DFT results

[EAM (force field)] Cu₂NiCo (space group P4/mmm, #123): volume = 11.4 Å³/atom
[BEEF-vdW] TiAs₂S₆ (space group R3, #146), +1.5% biaxial strain in the (0001) plane: calculated smallest direct gap = 1.462 eV
[SCAN] ZrTaNb₂ (space group Fm3̄m, #225): density of states within about 0.2 eV of the Fermi level = 1.577 states/eV per atom, mean Fermi velocity = 4.601 10⁵ m/s
[hybrid DFT (HSE06)] Ca₂SbN₃ (space group C2/c, #15): mean distance from the Sb site to its 5 nearest neighbours = 2.114 Å
[DFT (r2SCAN)] MnCo₃Ga₄ (space group P4/mmm, #123), +3% uniaxial strain along [001]: mean transverse strain = -0.308 %
[TASK] SrNaN (space group I4mm, #107): hole mass (harmonic mean over directions) = 0.751 m_e
[CHGNet 0.3.0 (machine-learned potential)] Sc2GaN3 (space group Immm): volume = 10.9 Å³/atom
[r2SCAN+D3(BJ)] Nb3Te2 (space group I4/mmm), -1% biaxial strain in the (001) plane: lowest optical phonon at the zone centre (negative if imaginary) = 53.23 cm⁻¹
[DFT (LDA)] W₄Nb₂C₃Si₃ (space group P3m1, #156): density of states within about 0.4 eV of the Fermi level = 0.469 states/eV per atom
[DFT (r2SCAN)] Sr₂Bi₂O₇ (space group Imma, #74), -2.4% uniaxial strain along [001]: volume = 15.0 Å³/atom
[DFT-PBEsol] Ca2Sn3O8 (space group C2/m), +1% uniaxial strain along [010] (remark: without LO-TO splitting): highest zone-center phonon frequency = 605 cm-1
[hybrid DFT (HSE06)] MgZn₃O₄ (space group Cmmm, #65): calculated band gap = 3.12 eV; vs measured: Mg0.25Zn0.75O (alloy, wurtzite, P63mc): band gap = 3.8 eV (film, 300 K, optical absorption)
[PET-OMAD-S+D3(BJ) (machine-learned potential)] PdSe2Br2Cl4 (space group P-1), at 4 GPa: lowest optical phonon at the zone centre (negative if imaginary) = 56.39 cm⁻¹
[rVV10] W3MoS3Se5 (space group P3m1), at 3 GPa: lowest optical phonon at the zone centre (negative if imaginary) = 20.75 cm⁻¹
[r2SCAN+D3(BJ)] Ca6HfS8 (space group Fm-3m): volume = 23.6 Å³/atom
[rev-vdW-DF2] HfZrPtSe₆ (space group P3m1, #156), +1% biaxial strain in the (0001) plane (remark: doubtful: the gap is so narrow that the bands may be crossed or inverted): calculated band gap = 0.04 eV